crystal	symmetry	case	functional	remark	result	experiment
HfFe₂	Fd3̄m	-	r²SCAN+SOC	-	net magnetic moment 1.17 μB/atom	saturation moment per atom 0.973 μB (MgCu2 type)
Fe₂Co₃Ni₄	C2/m	-	HSE06	-	theoretical band gap 0.00 eV	-
ordered MgS₀.₂Se₀.₂Te₀.₆	R3m	[11̄00] axis strained by +2.4%, remaining dimensions unchanged	LAK	-	theoretical smallest direct gap 2.416 eV	-
Cs3SnSb3	Cm	-	r²SCAN	-	mean distance from the Sn site to its 3 nearest neighbours 2.921 Å	-
Y2AuIr	Fm-3m	-	r²SCAN	-	bulk modulus 116 GPa	-
VNi₅Cu₂	I4/mmm	+2.4% (001) biaxial strain, out-of-plane dimension fixed	MACE-MPA-0 (machine-learned potential)	-	energy relative to the unstrained cell 15.76 meV/atom; mean in-plane stress, positive in tension 8.779 GPa	-
PrLuSe₃	Cmcm	-	PBEsol	-	lattice constant a 3.964 Å; lattice constant b 12.86 Å; lattice constant c 9.829 Å; density 7.328 g/cm³; mean distance to the nearest neighbour 2.769 Å	a = 4.005, b = 12.996, c = 9.865 Å (193 K, diffraction, on the paper's own axes)
ScNiO₃	Pnma	-	r²SCAN	doubtful: the cells may be in different spin or electronic states, so their differences needn't come from the stated change	density 5.276 g/cm³; mean distance to the nearest neighbour 1.947 Å; lattice constant a 5.346 Å; lattice constant b 7.224 Å; lattice constant c 4.943 Å; mean distance from the Sc site to its 8 nearest neighbours 2.274 Å	-
Pd₈Ni₃Pt	P1	+0.8% axial strain in the [100] direction	HSE06	-	theoretical band gap 0.00 eV	-
PdOF₃	C2/m	-	rVV10	-	mean distance from the Pd site to its 6 nearest neighbours 2.120 Å	-
MgZn₅S₄Se₂	P3m1	at p = 1 GPa	PBEsol+D3(BJ)	-	theoretical band gap 1.77 eV	-
TaMnNi₆	P4/mmm	-	rVV10	-	net magnetic moment 0.54 μB/atom	-
NbTi₂SnS₈	P3m1	-	rVV10	-	density of states within about 0.4 eV of the Fermi level 0.352 states/eV per atom; shear modulus (Hill average) 21.05 GPa; Young's modulus (Hill average) 53.94 GPa; elastic constant C11 133.8 GPa; elastic constant C12 32.81 GPa; elastic constant C13 13.16 GPa	-
W4Ag	I4/m	-	SevenNet-l3i5 (machine-learned potential)	-	elastic constant C44 112.8 GPa; Poisson's ratio (Hill average) 0.369; longitudinal speed of sound in a polycrystal 4.519 km/s; transverse speed of sound in a polycrystal 2.056 km/s; elastic Debye temperature 271.1 K	-
Fe₇Pt	Cmmm	(010)-plane biaxial strain: +1%	PBEsol	doubtful	energy relative to the unstrained cell 2.805 meV/atom	-
fluorite-type PbO₂	-	-	PBEsol	-	density of states within about 0.2 eV of the Fermi level 0.288 states/eV per atom; mean Fermi velocity 2.151 10⁵ m/s	-
BaSrCdLaTe₄	P2/m	-	r²SCAN	-	volume 36.4 Å³/atom	-
PdPt3Si4	Cm	-	PBEsol	-	volume 14.8 Å³/atom	-
MgB2S4	I4/m	-	r²SCAN	-	bulk modulus 42 GPa	-
MnZn₃Te₂Se₂	Cmm2	-	PBEsol	not the ground state	volume 24.8 Å³/atom	-
RbLiMgSe₂	I4̄m2	-	HSE06	-	theoretical smallest direct gap 3.715 eV	-
MnAl	Imma	no spin	r²SCAN	-	volume 12.1 Å³/atom	-
Ti₂Fe	I4/mmm	(110)-plane biaxial strain: +0.5%	SCAN+rVV10	-	density of states within about 0.2 eV of the Fermi level 1.093 states/eV per atom; mean Fermi velocity 2.594 10⁵ m/s	-
ScPdNS	P4/mmm	-	HSE06	-	theoretical band gap 0.00 eV	-